[PBEsol] CdO, (001) film, about 12 Å thick, with Mg for the outermost Cd: valence band maximum below the vacuum level = 4.92 eV
[r2SCAN+rVV10] WMoO6 (No. 31), two-dimensional crystal, 3L (remark: doubtful): valence band maximum below the vacuum level = 8.49 eV
[LDA] Zn2SeTe (No. 156), (11-20) surface, film 10.3 angstroms in thickness: valence band maximum below the vacuum level = 5.57 eV
[PBE] zinc-blende ZnSe (F-43m), (110) surface, 10.1 Å film: valence band maximum below the vacuum level = 5.69 eV; vs measured: ionisation energy = 6.82 eV ((110) face)
[PBEsol] ZrHfO4 (No. 13), (0 0 1) surface, film 5.3 angstroms in thickness: valence band maximum below the vacuum level = 5.93 eV
[PBEsol] CdZnSSe (No. 160), (11-20) surface, film 10.0 angstroms in thickness: valence band maximum below the vacuum level = 5.74 eV
[PBEsol] cuprite dicopper oxide, (1 1 1) surface, film 7.3 angstroms in thickness: valence band maximum below the vacuum level = 4.91 eV; vs measured: ionisation energy = 5.78 eV ((111) face, 90 K, 6 eV laser photoemission)
[PBE] InGaO3 (No. 148), (0001) surface, film 9.5 angstroms in thickness: valence band maximum below the vacuum level = 6.28 eV
[SCAN] InGaS2 (No. 160), two-dimensional crystal, 2L (remark: doubtful): valence band maximum below the vacuum level = 6.65 eV
[PBE] Sn3S2Se3Te, two-dimensional crystal: valence band maximum below the vacuum level = 5.40 eV
[rVV10] 2H-tungsten telluride (No. 194), two-dimensional crystal, 3L: valence band maximum below the vacuum level = 4.77 eV
[PBEsol] alpha-gallia (No. 167), (0001) surface, film 6.7 angstroms in thickness: valence band maximum below the vacuum level = 7.25 eV
[r2SCAN+D3(BJ)] W2MoS5Se, two-dimensional crystal (remark: doubtful): valence band maximum below the vacuum level = 6.03 eV
[PBE] copper aluminum telluride (No. 122), (1 1 0) surface, film 4.3 angstroms in thickness: valence band maximum below the vacuum level = 5.50 eV
[HSEsol] ZrAsBr (No. 156), two-dimensional crystal, 2L (remark: doubtful): valence band maximum below the vacuum level = 4.91 eV
[HSE06+D3(BJ)] CdHg2Te3 (No. 44), (0 1 0) surface, film 6.9 angstroms in thickness: valence band maximum below the vacuum level = 5.55 eV